Computed values

We ran PBEsol on a (010) film of PdIn2 (about 7 Å thick ({100} on the underlying tetragonal axes)) and found that its workfunction is 4.44 eV.

When a thin film exposing the (001) face of GeNi (about 9 Å thick, with Al for the outermost Ge) is calculated with PBEsol, the workfunction is 4.08 eV.

We ran PBEsol on RbAgHfTe3 (P21/m) and found that its atomic volume is 31.2 Å3/atom. Measurements on it find a volume of 31.51 Å³/atom (diffraction).

When a 2D form of ordered SnS$_{0.5}$Se$_{1.5}$ (P2$_1$/m) (3 layers) is calculated with r2SCAN+D3(BJ) (remark: doubtful), the E$_{vac}$ − E$_{CBM}$ is 5.31 eV.

When WMoC (P21212) is calculated with PBE, the density of states within about 0.4 eV of the Fermi energy is 0.534 states/eV per atom.

When Fe2P-type Ni$_2$P is calculated with PW91, the density of states within about 0.4 eV of the Fermi energy is 0.563 states/eV per atom.

We ran r2SCAN on Al$_2$GaInO$_6$ (R3) and found that its unit-cell parameter a is 5.008 angstrom and its unit cell dimension c is 13.33 angstrom.

When Br$_2$CaCl$_2$Sr (R3m) is calculated with HSE06@PBE, the calculated bandgap energy is 5.72 eV.

We ran PBEsol on a neutral H interstitial in ZnS (Imm2) (under +0.75% of biaxial strain in the (110) plane, 32-atom cell) and found that its maximum host-atom displacement Δr$_{max}$ is 0.578 angstrom.

We ran PBEsol on GaO$_3$Sc (R3c) and found that its formation energy is -2.76 eV atom⁻¹.

When a neutral Se-on-Mg antisite (site 2 of 4) in Mg4Se3Te (Cm) (32-atom cell) is calculated with PBEsol, the avg. 1NN radial relaxation around the defect (+ outward, − inward) is 0.058 angstrom and the maximum host-atom displacement Δr$_{max}$ is 0.262 angstrom.

When the neutral carbon vacancy (V$_{\mathrm{C}}$) (site 5 of 5) in C$_5$Ge$_5$Si$_2$ (Pm) (24-atom cell) is calculated with SCAN, the density of states within about 0.4 eV of the Fermi energy is 0.141 states/eV per atom.

When the (110) surface of B2 CoFe (Pm-3m) (11.9 Å film) is calculated with PBEsol, the workfunction is 5.02 eV.

We ran r2SCAN+D4 on the neutral oxygen vacancy (V$_{\mathrm{O}}$) in CdO (Fm$\bar{3}$m) (32-atom cell, O-rich) (remark: doubtful: it includes the strain energy of another functional's geometry) and found that its formation energy is 3.44 eV.

When Al$_2$GaN$_3$ (P6$_3$mc) is calculated with r2SCAN+D3(BJ), the calculated max. energy gap near E$_F$ is 3.538 eV and the calculated HOMO-LUMO energy gap ΔE$_{HL}$ is 3.538 eV. Measurements on Al2GaN3 (alloy, P63mc) find a band gap of 4.87 eV (film, optical transmittance and reflectance).

We ran PBE on Sb substituting for Sn in AgSnSe2 (R-3m) (1 in 7) and found that its density of states within about 0.4 eV of the Fermi energy is 0.273 states/eV per atom.

We ran PBE on neutral fluorine at an interstitial site (F$_{\mathrm{i}}$) in trigonal Te (P3$_1$21) (27-atom cell, from the pure elements) and found that its formation energy is -1.46 eV.

When the (100) facet of Li$_2$Mg (Cmcm) (4.9 Å film) is calculated with PBEsol (remark: doubtful: it includes the strain energy of another functional's geometry), the E$_{surf}$ is 0.51 J/m^2.

When Sn substituting for Ga (site 2 of 2) in ScInGa2O6 (R3) (25% Sn) is calculated with HSE06 (remark: doubtful: the moment doesn't fit the electron count, so bands are partly filled on this k-mesh), the calculated max. energy gap near E$_F$ is 2.637 eV, the calculated HOMO-LUMO energy gap ΔE$_{HL}$ is 0.000 eV, the net spin magnetisation per cell is 0.776 Bohr magnetons and the largest local spin magnetic moment μ$_{spin}$ is 0.273 Bohr magnetons.

We ran PBEsol on the (001) facet of NbSi$_6$Ta$_2$ (C222) (6.6 Å film) and found that its workfunction is 4.25 eV.

When the (010) surface of HfTiGe2 (P21/m) (11.4 Å film) is calculated with revPBE (remark: doubtful: it includes the strain energy of another functional's geometry), the E$_{surf}$ is 1.34 J/m^2.

When a cadmium-for-indium substitution (Cd$_{\mathrm{In}}$) (site 4 of 4) in AlIn$_2$Sb$_3$ (P3m1) (1 in 12) is calculated with PBEsol, the unit-cell parameter a is 4.495 angstrom, the unit cell dimension c is 22.36 angstrom, the average distance from the dopant site to its 4 nearest neighbors is 2.755 angstrom and the change in cell volume per atom is -0.445 %.

We ran PBEsol on Ag$_4$BiNa$_2$NbTe$_8$ (Amm2) and found that its calculated bandgap energy is 0.00 eV.

We ran HSE06@PBE on the (110) facet of GeSeSnTe (P4mm) (11.8 Å film) and found that its calculated minimum direct band gap is 0.884 eV.